Calculated properties

Within r2SCAN+rVV10, diindium pentatelluride(II) (No. 15) is found to have a volume of 35.1 Å³/atom. When it is measured, the volume is 35.19 Å³/atom (diffraction).

Within PET-OMAD-S+D3(BJ) (machine-learned potential), C10H6Ga2F4N4 (No. 12) (+3% uniaxial strain parallel to [001]) is found to have a volume of 11.5 Å³/atom.

LaB4C4 (No. 187) (-1.2% (0001) biaxial strain) was studied in r2SCAN, where its volume equals 12.7 Å³/atom.

HfGeSi2O8 (No. 143) (+1.6% (0001) biaxial strain) was studied in PET-OMAD-S (machine-learned potential), where its volume equals 19.3 Å³/atom.

Within PBEsol, Hf2GeSiO8 (P-4m2) (+1.5% biaxial strain in the (001) plane) is found to have a volume of 11.9 Å³/atom.

Within r2SCAN, Sc2PtAl4Pb2 (I4/mmm) is found to have a volume of 20.4 Å³/atom.

Within PBEsol, α-zirconium monosilicide (No. 62) is found to have a volume of 17.3 Å³/atom. As measured, it has a volume of 17.41 Å³/atom (diffraction).

K2AuCuTe2 (C2/m) was studied in PBEsol+D3(BJ), where its volume equals 31.4 Å³/atom.

wolfram (W) (No. 223) was studied in AM05, where its volume equals 15.7 Å³/atom. Experimentally, it has a volume of 16.42 Å³/atom (diffraction).

Ca2AgPt3 (No. 166) was studied in PBEsol, where its volume equals 18.8 Å³/atom.

Within r2SCAN, NaIn2Br3 (Immm) is found to have a volume of 32.9 Å³/atom.

Ag3Zn2F7 (I4/mmm) was studied in PBEsol, where its volume equals 13.2 Å³/atom.

Within r2SCAN, LiAgF2 (No. 51) is found to have a volume of 13.1 Å³/atom.

Within r2SCAN+D3(BJ), C14H16Cl2N2O6 (No. 2) is found to have a volume of 9.4 Å³/atom. As measured, it has a volume of 9.91 Å³/atom (180 K, diffraction).

Within r2SCAN, Pt7Pb (No. 225) (+2% (110) biaxial strain) is found to have a volume of 16.5 Å³/atom.

Within r2SCAN, MgLi2SiSe4 (No. 121) is found to have a volume of 23.3 Å³/atom.

Within SevenNet-0 (machine-learned potential), LaLuK2F8 (P4/mmm) is found to have a volume of 16.2 Å³/atom.

tetrafluoromethane (CF4) (No. 15) was studied in HSE06+D3(BJ), where its volume equals 14.7 Å³/atom. In the lab, it shows a volume of 13.32 Å³/atom (diffraction).

Hf2RuPt (Pmmm) was studied in PBEsol (remark: doubtful: it relaxed to a cell whose proportions differ from the given one's by over 8%), where its volume equals 17.1 Å³/atom.

HfPtCuIn (No. 216) was studied in SevenNet-0 (machine-learned potential), where its volume equals 17.4 Å³/atom.

Ti2N2BrI (No. 25) was studied in r2SCAN+D3(BJ), where its volume equals 19.5 Å³/atom.

carbon ditelluride (CTe2) (No. 136) was studied in r2SCAN+rVV10, where its volume equals 35.7 Å³/atom.

AlGa3Sb2As2 (No. 160) was studied in MACE-MPA-0 (machine-learned potential), where its volume equals 26.6 Å³/atom.

Within rVV10, C14H8Se2 (No. 61) (at 2 GPa) is found to have a volume of 10.1 Å³/atom. Measurements on C14H8Se2 (Pbca) at ambient pressure find a volume of 11.95 Å³/atom (293 K, diffraction).

Within PBEsol, TaFeGa5 (No. 123) is found to have a volume of 15.0 Å³/atom.

Within r2SCAN+rVV10, YNiZn4 (No. 216) is found to have a volume of 15.5 Å³/atom.

Within HSE06, Y6Cu2ZnAg3 (I4mm) is found to have a volume of 23.1 Å³/atom.

Within r2SCAN, Zr2Ti5C3N4 (No. 160) (+2.4% (0001) biaxial strain) is found to have a volume of 11.0 Å³/atom.

Within rVV10, C18Br2F10N2S2 (No. 14) is found to have a volume of 13.8 Å³/atom. Experimentally, it has a volume of 14.10 Å³/atom (110 K, diffraction).

Within r2SCAN, InGaAsSb (No. 123) (at 1 GPa) is found to have a volume of 23.3 Å³/atom.

magnesium hexafluorostannate (MgSnF6) (No. 225) was studied in r2SCAN, where its volume equals 15.2 Å³/atom.

Mg2CdZnTe4 (No. 115) was studied in PET-OMat-S+D3(BJ) (machine-learned potential), where its volume equals 32.2 Å³/atom.